Computed values

## Zr2RhAl3 intermetallic (R-3m), (20-25) surface plane
DFT-r2SCAN results
work function: 3.94 eV

## La3Sb2S (P-3m1)
r2SCAN+rVV10 results
K0: 65 GPa

## sodium strontium titanium arsenide Na4Sr2TiAs4 (Cc)
DFT-HSE06 results
average volume per atom: 27.3 Å³/atom

## Ca3In2O6 (Pmc21), (011) surface
DFT-r2SCAN results
γ_surf: 1.50 J m⁻²

## Sr2CuIn3 intermetallic (Cm)
DFT-r2SCAN results
calculated band gap Eg: 0.00 eV

## FeBrCl (P63mc)
r2SCAN+rVV10 results
remark: the magnetic order is undecided
net magnetic moment μ: 0.00 μB per atom

## RhSbS (P213)
r2SCAN+rVV10 results
K0: 137 GPa

## antiperovskite Er3TlC (Pm-3m)
DFT-PBEsol results
mass density: 10.82 g/cm³
decomposition energy (negative if stable): -156 meV atom⁻¹
DOS(EF): 0.09 per eV per atom

## Ti4FeZn (P4/mmm)
DFT-r2SCAN results
photon-energy span of the hyperbolic band: 0.00 eV
C* (CIE L*C*h): 2
L* value: 80
colour coordinate a*: 1
b* component in CIE L*a*b* color space: 2
minimum plasma frequency over polarization directions: 2.36 eV

## zinc beryllium telluride ZnBeTe2 (P-4m2)
G0W0 with spin-orbit coupling results
calculated band gap Eg: 2.71 eV

## gadolinium manganite (Pnma)
DFT-HSE06 results
highest Γ-point phonon frequency without LO–TO splitting (HSE06): 666 cm^-1
IR intensity of the strongest mode (HSE06): 767 km/mol per formula unit
total IR intensity per unit volume (HSE06): 75.17 km/mol per Å³
strongest IR line intensity normalized to the sum of all IR intensities, calculated with HSE06: 18 %
wavenumber of the most intense infrared band calculated with HSE06: 371 cm^-1

## lithium neodymium silver oxide LiNd4AgO8 (Cmmm)
DFT-r2SCAN results
mass density: 6.97 g/cm³
decomposition energy (negative if stable): -12 meV atom⁻¹

## scandium silicide Sc5Si3 (P63/mcm)
DFT-r2SCAN results
electrical resistivity due to phonon scattering at 300 K in the direction of highest conductivity (r²SCAN plus any spin-orbit coupling correction): 88.65 μΩ cm

## hafnium zirconium nitride HfZr2N4 (Pnma), wavelength: 430, thickness: 500, diameter: 20, bias: 1.2, gap: HSE06, bands: semilocal
a photodiode's simulation (drift-diffusion, with HSE06's gap and AMSET on r2SCAN's bands) results
photodetector bandwidth: 9.77 GHz
photodiode quantum efficiency (QE) at 430 nm: 98 %
product of 3 dB bandwidth and QE: 9.57 GHz
photocurrent density at saturation: 7922.6 A/cm²

## chalcopyrite zinc germanium diarsenide
r2SCAN+rVV10 results
calculated band gap Eg: 0.67 eV
lab value: band gap 1.15 eV

## Sc2GeO5 (C2/c)
DFT-HSE06 results
calculated band gap Eg: 6.16 eV

## zirconium tin oxide Zr3SnO8 (P1)
DFT-r2SCAN results
remark: without LO-TO splitting
highest-frequency Γ mode without LO–TO splitting: 752 cm^-1

## Rb2HgAsBr6 (Fm-3m)
r2SCAN+rVV10 results
ΔHf: -1.05 eV/atom

## scheelite calcium tungsten oxide
AMSET without the carriers' screening of phonons (r2SCAN's bands fitted to HSE06's, with spin-orbit coupling) results
electron mobility at 900 K (AMSET): 0.0 cm²/(V s)
n-type PF_max at 900 K calculated with AMSET: 1.2 μW/(cm K²)
Seebeck coefficient calculated with AMSET at 900 K and an electron concentration of 10¹⁹ cm⁻³: -592 uV/K
peak n-type ZT at 900 K with an assumed lattice thermal conductivity: 0.11
μe (AMSET, 900 K, second-best axis): 0.0 cm²/(V s)
polar optical phonon scattering rate of electrons in the pure crystal at 900 K: 1109.0 per ps

## α-trimanganese tetroxide
r2SCANh results
calculated band gap Eg: 2.25 eV

## SrGa2Ge2O8 (P21/c)
DFT-HSE06 results
average volume per atom: 14.9 Å³/atom
lab value: volume 14.67 Å³/atom (diffraction)

## BaCa2MgSi2O8 (P-3)
DFT-r2SCAN results
average volume per atom: 12.4 Å³/atom
lab value: volume 12.38 Å³/atom (diffraction)

## (013)-oriented Sc2TeS2 surface (Fddd)
DFT-r2SCAN results
ionization energy: 5.40 eV

## CsCl-type cobalt monoaluminide
DFT-PBEsol results
average volume per atom: 11.2 Å³/atom